Computed values

Task: estimate the r2SCAN+D3(BJ) result for Al1 Mg2 Na1 S4 in I-42m, no. 121 ((100) plane strained biaxially by +1.2%).
Answer: computed Eg (direct) 4.141 eV

Q: What does HSE give for AlN in P42/mnm?
A: The computed bandgap energy is 5.2 eV.
Experiment gives AlN (adamantine, P63mc) a band gap of 6.2 eV (300 K).

Task: estimate the HSE result for Hg1 S2 Sn1 in P4/mmm, no. 123.
Answer: computed bandgap energy 0.0 eV

Q: What does GGA-PBEsol give for Pt1 Rh1 Sc1 Zn1 in I-4m2, no. 119?
A: The volume per atom is 15 A^3/atom.

Q: What does WC give for Al1 La1 Mg1 Pb2 in P3m1, no. 156?
A: The bulk elastic modulus is 51 GPa.

Q: What does PET-OMat-S (machine-learned potential) give for ordered InAl0.5Ga0.5BSb3 in P1, no. 1?
A: The Voigt–Reuss–Hill shear modulus is 28.74 GPa, the Hill Young's modulus EH is 72.87 GPa, the ν_VRH is 0.268, the empirically estimated Vickers hardness is 4.339 GPa, the longitudinal acoustic velocity (polycrystalline average) is 4.091 km/s and the transverse sound velocity vt of the polycrystalline aggregate is 2.303 km/s.

Q: What does PBEsol+D3(BJ) give for ordered In0.25Al0.5Ga0.25P in Pmm2, no. 25?
A: The volume per atom is 21 A^3/atom.

Q: What does rVV10 give for ordered In0.5Ga0.5Se0.5Te0.5 in P3m1, no. 156?
A: The volume per atom is 31 A^3/atom.

Task: estimate the MACE-MPA-0 (machine-learned potential) result for La3 N1 Sn1 in Imm2, no. 44.
Answer: lowest optical phonon frequency at Γ (imaginary shown as negative) 45.58 1/cm

Task: estimate the HSE result for MnP-type nickel monosilicide (+2% strain along the [100] axis, no transverse cell relaxation).
Answer: computed bandgap energy 0.0 eV
Experimentally, unstrained NiSi (Pnma) has a band gap of 0 eV (metallic, no gap).

Task: estimate the GGA-PBEsol result for Cu1 Si1 Y1 in P-62m, no. 189.
Answer: crystallographic density Dx 5.740 g/cm3, ⟨dNN⟩ 2.669 angstrom, lattice parameter a 6.662 angstrom, c 4.076 angstrom and average distance from the Cu site to its 12 nearest neighbors 2.891 angstrom

Q: What does r²SCAN give for ordered Sr2MgSb1.5As0.5 in Cm, no. 8?
A: The static dielectric constant is 14.

Task: estimate the MS-PBEl result for Sn2 Y1 Zn1 in I4/mmm, no. 139.
Answer: computed bandgap energy 0.0 eV

Q: What does r²SCAN give for Cu2 Li1 Y3 in P4/mmm, no. 123 (same cell size and shape as Y3PdCu2)?
A: The 300 K lattice-scattering resistivity in the basal plane is 22.87 μΩ cm, the phonon contribution to the c-axis resistivity at 300 K is 37.32 μΩ cm, the λ is 0.411 and the average distance an electron travels between collisions at 300 K is 5.297 nm.

Q: What does r2SCAN+D3(BJ)-ATM give for Mg2 O1 S3 in P21, no. 4?
A: The static dielectric constant is 11.

Task: estimate the HISS result for Fe1 Nb2 in I4/mcm, no. 140.
Answer: D(E) averaged from about 0.2 eV below to about 0.2 eV above EF 0.621 states/eV per atom

Task: estimate the HSE result for Br1 Cl2 H1 Rb4 in P2/m, no. 10 (-0.5% uniaxial deformation along [100]).
Answer: computed bandgap energy 4.5 eV

Task: estimate the MACE-MPA-0 (machine-learned potential) result for NbPt6Sn in P4/mmm.
Answer: C44 52.58 GPa, ν_VRH 0.369, longitudinal acoustic velocity (polycrystalline average) 4.084 km/s, transverse sound velocity vt of the polycrystalline aggregate 1.858 km/s and Debye temperature (elastic) 245.5 K

Q: What does DFT-LDA give for Au1 Pt1 Ti1 Zn1 in I-4m2, no. 119 (remark: doubtful: it includes the strain energy of another functional's geometry)?
A: The ΔHf is -0.5 eV/atom.

Q: What does r²SCAN give for InGaAl2P2Sb2 in P2 (+2.4% biaxial strain in the (001) plane, other dimensions held) (remark: without LO-TO splitting)?
A: The ω_max(Γ) is 352 1/cm.

Task: estimate the HSE result for Cr1 N1 Ti2 in R-3m, no. 166 (same cell size and shape as Zr2CrN) (remark: without LO-TO splitting).
Answer: ω_max(Γ) 454 1/cm

Task: estimate the PET-OMat-S (machine-learned potential) result for Cd2HgS2Te in P3m1.
Answer: bulk elastic modulus 44 GPa

Task: estimate the GW (G₀W₀@PBE) result for ordered Zr0.5Ti0.5O2 in C2, no. 5 ((001) plane strained biaxially by +1.5%).
Answer: computed bandgap energy 4.4 eV
In the lab, unstrained Zr0.5Ti0.5O2 (alloy, Pbcn) shows a band gap of 3.65 eV (diffuse reflectance at room temperature).

Task: estimate the PET-OMat-S (machine-learned potential) result for Ag1 Br6 Ca2 Li1 in R3, no. 146 (+4.5% uniaxial deformation along [1-100]).
Answer: lowest optical phonon frequency at Γ (imaginary shown as negative) 29.57 1/cm